1. spinel In2HgS4: DFT (r2SCAN) volume per atom 23 Å³ per atom; vs experiment: volume = 22.57 Å³/atom (diffraction)
2. scheelite-type MoBaO4: PBE0 modulus of elasticity in shear (isotropic) 25.5 GPa, isotropic Young's modulus 67.0 GPa, Poisson coefficient ν in the isotropic approximation 0.313, elastic stiffness constant C11 94.7 GPa, elastic stiffness constant C12 50.5 GPa, elastic stiffness constant C13 41.9 GPa
3. Pb4B2O10S [P21/c]: rev-vdW-DF2 a-axis length 6.947 Å, unit-cell edge length b 15.992 Å, c 9.634 Å, β angle 110.20 degrees
4. β-K2SO4-type Tl2SeO4: r2SCANh modulus of elasticity in shear (isotropic) 6.86 GPa, isotropic Young's modulus 18.7 GPa, Poisson coefficient ν in the isotropic approximation 0.363, elastic stiffness constant C11 29.9 GPa, elastic stiffness constant C12 18.2 GPa, elastic stiffness constant C13 15.3 GPa
5. CsSnI3 (cesium tin iodide) [Pnma]: PBE+D3 (remark: it relaxed far from the starting structure) a-axis length 8.799 Å, unit-cell edge length b 12.346 Å, c 8.458 Å; vs experiment: a = 10.35, b = 4.763, c = 17.684 Å (300 K, diffraction, on the paper's own axes)
6. chalcopyrite AlCuS2: AM05 a-axis length 5.266 Å, c 10.474 Å; vs experiment: a = 5.323, c = 10.44 Å (chalcopyrite, 298 K)
7. Ag3PO4 [P-43n]: BLYP a-axis length 6.204 Å; vs experiment: a = 6.004 Å (diffraction structure determination)
8. GdFeO3 [Pnma]: r2SCAN+D4 elastic stiffness constant C33 299 GPa, elastic stiffness constant C44 91.3 GPa, elastic stiffness constant C66 116 GPa
9. green phase CuTm2BaO5: r2SCAN+D4 (remark: in its own antiferromagnetic order; 4f moments left out) total magnetic moment per atom 0.0 μ_B/atom
10. terbium iron garnet (Fe5Tb3O12): revPBE+D3 elastic stiffness constant C33 240 GPa, elastic stiffness constant C44 66.4 GPa, elastic stiffness constant C66 66.4 GPa
11. Tl2Hg3S4 (thallium mercury sulfide) [C2/c]: rVV10 E_form -0.2 eV/atom
12. RbH2PO4 [I-42d]: DFT (PBE) volume per atom 14 Å³ per atom; vs experiment: RbH2PO4 (Fdd2): volume = 13.04 Å³/atom (diffraction)
13. alpha-Fe2O3 [R-3c]: revTPSS a-axis length 5.002 Å, c 13.783 Å; vs experiment: a = 5.035 Å (hematite, powder, natural sample, XRD Rietveld refinement)
14. cubic TiCaO3 [Pm-3m]: PBE0 E_form -3.2 eV/atom; vs experiment: TiCaO3 (Pnma): formation enthalpy = -1661 kJ/mol (298 K, Kubaschewski's thermochemical tables)
15. omeiite (OsAs2) [Pnnm]: vdW-DF2 volume per atom 19 Å³ per atom; vs experiment: volume = 16.82 Å³/atom (diffraction)
16. tetragonal PtS: DFT (r2SCAN) volume per atom 19 Å³ per atom; vs experiment: volume = 18.36 Å³/atom (diffraction)
17. mullite-type Mn2BiO5: vdW-DF2 a-axis length 7.747 Å, unit-cell edge length b 8.753 Å, c 5.878 Å; vs experiment: a = 7.53, b = 8.528, c = 5.754 Å (orthorhombic Pbam, phase P1 (magnetic ground state), 10 K, synchrotron powder XRD, on the paper's own axes)
18. magnetoplumbite (Fe12PbO19): hybrid DFT (HSE06) total magnetic moment per atom 0.6 μ_B/atom; vs experiment: saturation moment per atom = 0.613 μB (hexaferrite)
19. theta-Al13Fe4 [C2/m]: HSEsol volume per atom 14 Å³ per atom
20. A-type Pr2O3: MACE-MPA-0 (a learned potential that was trained on PBE), at its own relaxed structure and not DFT's E_form -3.2 eV/atom; vs experiment: formation enthalpy = -432.5 kcal/mol (hexagonal, 298 K)
21. FeOCl [Pmmn]: DFT (PBE) (remark: from a calculation that gave no moduli) elastic stiffness constant C11 105 GPa, elastic stiffness constant C12 44.1 GPa, elastic stiffness constant C13 1.3 GPa, elastic stiffness constant C33 3.2 GPa, elastic stiffness constant C44 0.3 GPa, elastic stiffness constant C66 40.9 GPa
22. InSb2Se4Br [C2/m], after r2SCAN+rVV10 structural relaxation: an optimally tuned hybrid with spin-orbit coupling calculated bandgap energy 1.5 eV; vs experiment: band gap = 1.35 eV (UV-vis diffuse reflectance)
23. BaZnOS [Cmcm]: PBE+D3 a-axis length 3.931 Å, unit-cell edge length b 12.843 Å, c 6.088 Å; vs experiment: a = 3.962, b = 12.854, c = 6.117 Å (240 K, diffraction, on the paper's own axes)
24. Th3N4 (thorium nitride) [R-3m]: rVV10 a-axis length 3.908 Å, c 27.833 Å; vs experiment: a = 3.871, c = 27.385 Å (Al4C3 type, 298 K, X-ray powder diffraction)